Simulation summary

Crystal, Space group, Case, experimental value, Theory, Remark, Volume [Å³ per atom]
orthorhombic Mg3La2Ag, "Pmm2, #25", -, -, HSE03, -, 27.4
rhombohedral Sc2Co3Ga, "R-3m, #166", at 5 gigapascals, -, HSE, -, 13.4
orthorhombic Ni2Te, "Cmcm, #63", +1% (010) biaxial strain, -, r²SCAN+rVV10, -, 17.4
scheelite-type lead(II) tungstate, "I4_1/a, #88", initial space group I41/a, "volume = 14.91 Å³/atom (1 K, diffraction)", PET-MAD-S 1.6 (machine-learned potential), -, 15.0
monoclinic Ta2V4N3, "C2/m, #12", -, -, LDA, -, 11.0
YHfIn2, P4/mmm, -, -, GGA-PBEsol, -, 23.2
Y2CN2O2, P-3m1, +3% biaxial strain in the (0001) plane, -, r²SCAN, -, 14.5
orthorhombic nitrosyl fluoride, "P2_12_12_1, #19", at 4.5 gigapascals, -, PET-OMat-S+D3(BJ) (machine-learned potential), doubtful: it relaxed to a cell whose proportions differ from the given one's by over 8%, 11.5